At the PBEsol+SOC level, an ultrathin sheet of OSn (ε_biax = +1% in plane) shows a calculated smallest direct gap of 2.848 eV.
According to GGA-PBEsol, Mo2S3Te [P3m1] has a calculated smallest direct gap of 0.775 eV.
According to revPBE+D3, Al2Ga3InN6 [P-4m2, No. 115] has a calculated smallest direct gap of 1.436 eV.
According to GW (G0W0 from PBEsol), CaCdF4 [P4/mmm, No. 123] (-1.6% (100) biaxial strain) has a calculated smallest direct gap of 7.229 eV.
At the optB88-vdW level, BaSrZr2O6 [P4/mmm] (+3% biaxial strain in the (001) plane) shows a calculated smallest direct gap of 3.333 eV.
At the PBE+rVV10L level, cubic perovskite AlO3Y [Pm-3m, No. 221] shows a calculated smallest direct gap of 3.415 eV.
At the rev-vdW-DF2 level, BN [P-6m2, No. 187] (+1% (0001) biaxial strain) shows a calculated smallest direct gap of 4.327 eV. Measurements on BN (hexagonal (h-BN), P63/mmc) find a smallest direct gap of 6.4 eV (film, 300 K, photocurrent spectroscopy).
According to PW91, an ultrathin sheet of HfS2 has a calculated smallest direct gap of 2.058 eV.
According to GGA-PBE, AgFOPb [P4/nmm, No. 129] has a calculated smallest direct gap of 0.989 eV.
According to LDA (VWN), ordered Cd0.5Zn0.5Cl2 [C2/m, No. 12] has a calculated smallest direct gap of 3.543 eV.
According to rev-vdW-DF2, cubic BaO3Zr has a calculated smallest direct gap of 3.398 eV. In experiments on it, the smallest direct gap is 4.86 eV (cubic perovskite, UV-visible transmittance).
At the B3LYP level, Cd7S4Se3 [R3m, No. 160] shows a calculated smallest direct gap of 1.819 eV.
According to PBEsol+D3(BJ), an ultrathin sheet of ordered In0.5Ga0.5S0.5Se0.5 (uniaxial strain of +1% parallel to the shortest primitive vector) has a calculated smallest direct gap of 1.377 eV.
At the GW (G0W0 from PBE) level, BrCsGeI2 [Pmmm, No. 47] (uniaxial strain ε = +2% along [100]) shows a calculated smallest direct gap of 2.595 eV.
According to SCAN, F6Rb2Sn [P-3m1, No. 164] (in the Rb2GeF6 lattice) has a calculated smallest direct gap of 6.141 eV.
At the HSE06@PBE level, ordered Cs0.5Li0.5Ta0.5Nb0.5O3 [R3m, No. 160] shows a calculated smallest direct gap of 4.576 eV.
According to HSE06@PBE, ordered CdSe0.75Te0.25 [Cm, No. 8] (+2.25% shear deformation between [010] and [100]) has a calculated smallest direct gap of 1.039 eV.
According to mBJ, Al5InN6 [P-3m1, No. 164] (+5.4% shear deformation between [1-100] and [0001]) has a calculated smallest direct gap of 4.325 eV.
At the HSE06@PBE level, CdO2Sn [P4mm, No. 99] shows a calculated smallest direct gap of 1.426 eV.
At the LDA level, ordered Sn0.5Ge0.5S0.5Se0.5 [Pmc2_1, No. 26] (uniaxial strain ε = +1.5% along [001]) shows a calculated smallest direct gap of 0.961 eV.
According to GGA-PBE, AlB4N5 [R3m, No. 160] has a calculated smallest direct gap of 3.932 eV.
According to r²SCAN, antiperovskite OPbSr3 (remark: doubtful: the gap is so narrow that the bands may be crossed or inverted) has a calculated smallest direct gap of 0.044 eV.
At the GLLB-SC level, HfO2 [Pca21] (+2.4% biaxial strain in the (010) plane) shows a calculated smallest direct gap of 7.562 eV. When unstrained HfO2 (phase not stated) is measured, the smallest direct gap is 5.9 eV.
At the LDA level, anatase-type SnO2 [I41/amd] shows a calculated smallest direct gap of 1.933 eV. When SnO2 (P42/mnm) is measured, the band gap is 3.6 eV (bulk).
At the GGA-PBEsol level, WN2 [P-6m2] (+2% uniaxial strain along [1-100]) shows a calculated smallest direct gap of 1.468 eV.
At the B3LYP level, rock-salt ILi (pressure: 1 GPa) shows a calculated smallest direct gap of 5.957 eV. Measurements on ILi (rock salt, Fm-3m) at ambient pressure find a band gap of 6.1 eV (mostly low-temperature values).
At the LDA level, Li2GaAlO4 [C2/m] shows a calculated smallest direct gap of 5.351 eV.
According to GW (G0W0 from PBEsol), H2HfMoO6 [R-3] has a calculated smallest direct gap of 2.946 eV.
According to HSE03, ordered Mg0.5Zn0.5Te [P3m1, No. 156] has a calculated smallest direct gap of 2.042 eV.
At the GGA-PBE level, Ga5AlPAs5 [P3m1] (+0.5% uniaxial strain along [1-100]) shows a calculated smallest direct gap of 0.452 eV.
According to GW (G0W0 from PBE), naquite (FeSi) (pressure: 16 GPa) (remark: doubtful: the step to a band edge, which was taken from another method's bands, may not hold here) has a calculated smallest direct gap of 0.188 eV. Experiment gives FeSi (cubic FeSi (B20), P213) at ambient pressure a smallest direct gap of 0.07 eV (single crystal, 7 K, spectroscopic ellipsometry).
At the GGA-PBE level, LuO6RbTi2 [Amm2, No. 38] (in the KLuTi2O6 lattice) shows a calculated smallest direct gap of 2.896 eV.